formula & space group & method & result & lab value \\
\hline
LaLiO6Ti2 & #155 & DFT-r2SCAN & net spin moment 0.00 Bohr magnetons per atom & - \\
Zr2Cu & I4/mcm & DFT-PBEsol & room-temperature resistivity 107.7 uOhm cm & - \\
Ba3BiN & P63/mmc & DFT-PBE & average volume per atom 34.9 Å^3/atom & - \\
LiRhSe2 & #160 & DFT-r2SCAN & ΔHf -0.83 eV per atom & - \\
B3CoV & #63 & DFT-PBE & ΔHf -0.62 eV per atom & - \\
C2PdRb2 & #164 & DFT-HSE06 & theoretical Eg 2.44 eV & optical gap = 2.77 eV (at the absorption edge's inflection point, at an unstated temperature, by diffuse reflectance, on a powder) \\
Co3CrH4O8 & #6 & r2SCAN+rVV10 & mass density 5.35 g/cm³; formation energy ΔEcp relative to the most competing phases 10 meV atom⁻¹; atomization energy per atom 4.63 eV per atom & - \\
CsLi2S4Ta & #40 & DFT-HSE06 & theoretical Eg 3.73 eV & - \\
I6LiRb2V & #12 & r2SCAN+rVV10 & ΔHf -1.24 eV per atom & - \\
Ag2GdMg & #225 & PBEsol with Hubbard-I f levels & theoretical Eg in the Hubbard-I limit (zero or 4f-level-limited) 0.0 eV & - \\
Nb2SeTi6 & #189 & r2SCAN+rVV10 & ΔHf -0.17 eV per atom & - \\
Br6CrRu & #10 & r2SCAN+U+rVV10 & net spin moment 0.00 Bohr magnetons per atom & - \\
FNSi & #31 & optB86b-vdW & net spin moment 0.00 Bohr magnetons per atom & - \\
As4Se2S3 & P21/m & r2SCAN+D4 & net spin moment 0.00 Bohr magnetons per atom & - \\
Ni2ScSn & #194 & DFT-r2SCAN & average volume per atom 15.8 Å^3/atom & Ni2ScSn (Fm-3m): volume = 15.10 Å³/atom (diffraction) \\
BaZnPF & P4/nmm & PBEsol, fully quasi-harmonic & full-QHA αV/3 at 300 K (PBEsol) 17.4 ppm/°C & - \\